NiPd2PtSi4 (Pm, no. 6), uniaxial [100] strain of +2%, laterally clamped by GGA-PBE => near-Fermi-level density of states (DOS, window half-width ≈ 0.2 eV) 0.283 states/eV per atom
CaMnBi2 (P4/nmm) by LDA (VWN) => near-Fermi-level density of states (DOS, window half-width ≈ 0.2 eV) 0.387 states/eV per atom, maximum spin magnetic moment on a single atom 3.566 μB [measured: ordered moment 3.73 μB (for Mn, at 10 K, by neutron diffraction, on a powder)]
CuO2 (P42/mnm, no. 136) by GGA-PBEsol => near-Fermi-level density of states (DOS, window half-width ≈ 0.2 eV) 1.009 states/eV per atom
PdPtSi2 (Pmc21, no. 26), (001) plane strained biaxially by -3%, remaining dimensions unchanged by RPBE (remark: doubtful: the k-mesh, or the interpolation on it, may be too coarse) => near-Fermi-level density of states (DOS, window half-width ≈ 0.2 eV) 0.246 states/eV per atom